Ni$_{3}$CoSi$_{8}$ in C2/m, no. 12, +0.5% uniaxial strain along [010] / PBEsol / density of electronic states g(E) within roughly 0.4 eV on either side of the Fermi level 0.200 states/eV per atom / strain energy per atom 0.175 meV per atom / uniaxial stress (tension positive) 0.956 GPa
Hf2Ti3Mo3N8 in Pm, +1.5% uniaxial strain along [001] / PBE / maximum first-shell N–neighbour separation r$_{max}$ 2.642 angstrom / mean transverse strain ε$_{trans}$ -0.307 %
AlInCu$_{2}$O$_{4}$ in P$\bar{3}$m1, no. 164 / PBE / C$_{33}$ 407.2 GPa / C$_{44}$ 25.45 GPa
alpha-LiFeO2-type lithium indium oxide / LDA+SOC / electron effective mass 0.29 mₑ
wurtzite zinc(II) sulfide, +1.2% biaxial strain in the (0001) plane / HSE06@PBE / calculated direct band gap 3.150 eV; vs experimental value: unstrained ZnS (2H, P63mc): band gap = 3.91 eV (2 K, gap at Gamma)
VCrO$_{3}$ in R32, no. 155, +2% biaxial strain in the (0001) plane / PBE0 / magnetization M 0.00 μB/atom
NaAsF6 in Fm-3m / PBEsol / calculated direct band gap 5.162 eV
InAl4As3Sb2 in R3m / PBE (remark: doubtful: it includes the strain energy of another functional's geometry) / formation energy from the elements -0.29 eV/atom
InAlGaP$_{3}$ in P3m1, no. 156 / r²SCAN / electron effective mass 0.14 mₑ
Sn$_{2}$In$_{2}$Ag in I4mm, no. 107, -2.25% biaxial strain in the (001) plane / SevenNet-0 (machine-learned potential) / strain energy per atom 1.538 meV per atom / direction-averaged in-plane stress σ$_{ip}$ (positive for tension) -0.448 GPa
In$_{4}$Se$_{3}$S in P3m1, no. 156, -0.75% biaxial strain in the (0001) plane / HSE06@PBE / calculated direct band gap 1.256 eV
Ga$_{8}$Ca$_{3}$ in Immm, no. 71 / rev-vdW-DF2 / density of electronic states g(E) within roughly 0.4 eV on either side of the Fermi level 0.350 states/eV per atom
CuCo$_{6}$ in R$\bar{3}$m, no. 166, -2% biaxial strain in the (0001) plane / PBEsol / magnetization M 1.34 μB/atom
NbZrBa$_{2}$O$_{6}$ in P4/mmm, no. 123 / PBEsol / D$_{calc}$ 6.506 g/cc / nearest-neighbor distance averaged over all atoms 2.223 angstrom / a 4.134 angstrom / unit-cell parameter c 8.286 angstrom / mean bond length between the Nb site and its 4 nearest neighbours 2.044 angstrom
BaCo2Bi2O in P4/mmm, -2.25% biaxial strain in the (001) plane, other dimensions held / PBEsol / magnetization M 0.49 μB/atom
CdCaGeP$_{2}$ in P6$_{3}$mc, no. 186 / HSE06 / calculated direct band gap 0.589 eV
Hf3ZrO8 in P-42m, +1% biaxial strain in the (001) plane / PBE / V/N 11.4 Å³ per atom
InAuTe$_{2}$ in P3m1, no. 156 / PBE (remark: doubtful) / average v$_{F}$ 3.100 10⁵ m/s
defect chalcopyrite cadmium thioaluminate, at 6 GPa / PBEsol / V/N 19.7 Å³ per atom; vs experimental value: CdAl2S4 (I-4) at ambient pressure: volume = 22.82 Å³/atom (diffraction)
rocksalt germanium monoselenide / HSE06 / calculated band gap E$_{g}$ 0.16 eV; vs experimental value: GeSe (Pnma): band gap = 1.0 eV (single crystal, optical absorption)
SrPbTi2O6 in Pmm2, +2.4% biaxial strain in the (100) plane / PBEsol / strain energy per atom 7.921 meV per atom / direction-averaged in-plane stress σ$_{ip}$ (positive for tension) 4.254 GPa
V$_{3}$S$_{2}$Se$_{4}$, 2D sheet / PBEsol / magnetization M 0.17 μB/atom
NiCo$_{2}$FeB$_{4}$ in Pm, no. 6, -1% biaxial strain in the (010) plane / LDA / V/N 7.3 Å³ per atom
GaInSeTe in Fmmm, no. 69, +2.25% biaxial strain in the (001) plane, other dimensions held / PBE / calculated band gap E$_{g}$ 0.00 eV
SnGe in R$\bar{3}$m, no. 166 / PBEsol / DOS at E$_{F}$ 0.182 states/eV per atom
TaNb3C2N2 in C2/m, +3% biaxial strain in the (100) plane / PBE / density of electronic states g(E) within roughly 0.2 eV on either side of the Fermi level 0.381 states/eV per atom / strain energy per atom 30.63 meV per atom / direction-averaged in-plane stress σ$_{ip}$ (positive for tension) 14.65 GPa
Na$_{2}$HCl in P4/mbm, no. 127 / PBE / D$_{calc}$ 1.808 g/cc / nearest-neighbor distance averaged over all atoms 2.504 angstrom / a 6.724 angstrom / unit-cell parameter c 3.349 angstrom / mean bond length between the Na site and its 2 nearest neighbours 2.338 angstrom
Co3Pb2 in R-3m / PET-OMat-S (machine-learned potential) / V/N 17.0 Å³ per atom
Ga$_{2}$AlN$_{3}$ in Cc, no. 9, -1% uniaxial strain along [100] / PBE / electron effective mass 0.22 mₑ
VMnBa$_{2}$O$_{6}$ in Pmm2, no. 25 / PBEsol / formation energy from the elements -2.56 eV/atom
HgZnK$_{2}$Br$_{6}$ in P4/mmm, no. 123, at 4.5 GPa / PBE / density of electronic states g(E) within roughly 0.2 eV on either side of the Fermi level 0.050 states/eV per atom
NiRhCo$_{2}$P$_{2}$ in P$\bar{6}$2m, no. 189 / PBE / D$_{calc}$ 8.098 g/cc / nearest-neighbor distance averaged over all atoms 2.274 angstrom / a 6.024 angstrom / unit-cell parameter c 6.682 angstrom / mean bond length between the Rh site and its 12 nearest neighbours 2.627 angstrom